Calculated properties

DFT-LDA run on MgLa2Zn3Al4 (P-4m2, tetragonal) finished: volume per atom = 19.7 Å³ per atom
DFT-LDA run on KHgH3 (Pm-3m, cubic) finished: volume per atom = 12.6 Å³ per atom
HISS run on CuMn2Se4 (C2/m, monoclinic) finished: volume per atom = 20.1 Å³ per atom
MACE-MPA-0 (machine-learned potential) run on Co4InSn2Sb (I4/mmm, tetragonal) finished: volume per atom = 17.7 Å³ per atom
PBEsol+D3(BJ) run on neptunium monotelluride (Pm-3m, cubic) finished: volume per atom = 23.6 Å³ per atom
SevenNet-0 (machine-learned potential) run on TaAg8 (I4/mmm, tetragonal) finished: volume per atom = 17.8 Å³ per atom
MACE-MPA-0 (machine-learned potential) run on MgZn2O3 (P-3m1, trigonal) finished: volume per atom = 10.0 Å³ per atom
MACE-MPA-0 (machine-learned potential) run on perovskite barium tin oxide finished: volume per atom = 14.6 Å³ per atom [experimental value: volume 13.87 Å³/atom (diffraction)]
DFT (PBEsol) run on Pb7S3Se3Te (R3m, rhombohedral), -2% biaxial strain parallel to (0001) finished: volume per atom = 27.3 Å³ per atom
DFT (r2SCAN) run on HgZn4S4Te (Imm2) finished: volume per atom = 22.3 Å³ per atom
SevenNet-0 (machine-learned potential) run on Ba2YAgO4 (P4/mmm, tetragonal) finished: volume per atom = 21.0 Å³ per atom
hybrid DFT (HSE06) run on YAl2GaN4 (Cmmm, orthorhombic) finished: volume per atom = 10.2 Å³ per atom
r2SCAN+rVV10 run on TiSnPtTe6 (Cm, monoclinic), -2.4% biaxial strain parallel to (010) finished: volume per atom = 28.2 Å³ per atom
SG4 run on copper zinc tin sulfide (I-4, tetragonal), -3.6% [110] uniaxial strain finished: volume per atom = 19.1 Å³ per atom [experimental value: unstrained Cu2ZnSnS4 (I-4): volume 20.02 Å³/atom (293 K, diffraction)]
DFT (r2SCAN) run on Ge3Se2Te (P2/m, monoclinic) finished: volume per atom = 23.7 Å³ per atom
PET-MAD-S 1.6 (machine-learned potential) run on Hf3TiC2S2 (P-3m1, trigonal), ordered, space group P-3m1, 20% unlike pairs finished: volume per atom = 14.3 Å³ per atom
DFT (r2SCAN) run on Ca2ZnSb2 (C2/m, monoclinic) finished: volume per atom = 27.4 Å³ per atom
hybrid DFT (HSE06) run on TiZnIn (P6_3/mmc, hexagonal) finished: volume per atom = 17.6 Å³ per atom
DFT (r2SCAN) run on MgZnPI (Pmm2, orthorhombic) finished: volume per atom = 27.9 Å³ per atom
PET-OMAD-S (machine-learned potential) run on Ga5Al3As8 (Amm2, orthorhombic) finished: volume per atom = 22.8 Å³ per atom
DFT (PBEsol) run on MoAu3Te4 (P-43m, cubic) finished: volume per atom = 28.1 Å³ per atom
r2SCAN+D3(BJ) run on VSnSe3Te (Cm) finished: volume per atom = 25.4 Å³ per atom
SevenNet-l3i5 (machine-learned potential) run on Zn3S2Se (P6_3mc, hexagonal), P = 4 GPa finished: volume per atom = 20.3 Å³ per atom
DFT (PBEsol) run on V2MnGa (Ama2, orthorhombic) finished: volume per atom = 12.3 Å³ per atom
DFT-LDA run on CoSe (Fm-3m) finished: volume per atom = 14.0 Å³ per atom [experimental value: CoSe (P63/mmc): volume 15.12 Å³/atom (diffraction)]
DFT (r2SCAN) run on Ta4O5 (I4/m) finished: volume per atom = 11.0 Å³ per atom
DFT (r2SCAN) run on CdRhCl6 (R-3, rhombohedral) finished: volume per atom = 22.5 Å³ per atom
DFT-LDA run on MgTa2B6 (P6/mmm, hexagonal) finished: volume per atom = 8.8 Å³ per atom
PET-OMat-S (machine-learned potential) run on TlBiTe (Pnma, orthorhombic) finished: volume per atom = 37.8 Å³ per atom
MACE-MPA-0 (machine-learned potential) run on TaCoIr (Pmmm, orthorhombic) finished: volume per atom = 14.2 Å³ per atom
DFT (PBEsol) run on Ca2Ni3As (R-3m, rhombohedral) finished: volume per atom = 15.5 Å³ per atom
DFT (r2SCAN) run on Cu2HgSiO4 (Pmn2_1, orthorhombic), -2.25% [010] uniaxial strain finished: volume per atom = 11.9 Å³ per atom